Calculated properties

At the GGA-PBEsol level, CdGa2S4 (#111) shows a cell volume per atom of 22 Å³/atom. Measurements on CdGa2S4 (I-4) find a volume of 22.37 Å³/atom (diffraction). At the SevenNet-l3i5 (machine-learned potential) level, MnCo7 (#225) (remark: without LO-TO splitting) shows a maximum zone-center phonon frequency (no LO-TO splitting) of 306 cm-1. At the SevenNet-0 (machine-learned potential) level, Lu3GaN (Pm-3m) shows a formation energy per atom of -1.1 eV atom⁻¹. According to rev-vdW-DF2, O1-NiO2 (P-3m1) (+1.5% uniaxial strain along [1-100], other dimensions held) has an energy difference ΔE with respect to the unstrained lattice of 2.065 meV per atom and a σ (uniaxial, tension positive) of 4.966 GPa. According to HSE, La3Tl3Se2STe3 (Cm) (remark: doubtful: it includes the strain energy of another functional's geometry) has a ΔE_mix vs. R3m LaTlSeTe and R3m LaTlSTe of -0.216 meV per atom. According to LDA, YIrAl4Si2 (#123) has a density of states within about 0.2 eV of the Fermi energy of 0.315 states/eV per atom. At the GGA-PBEsol level, ZrRuNiMg (#216) (remark: without LO-TO splitting) shows a maximum zone-center phonon frequency (no LO-TO splitting) of 307 cm-1. According to LDA, LaAgF4 (#123) (remark: doubtful) has a reciprocal of the direction-averaged inverse hole effective mass of 5.316 m0.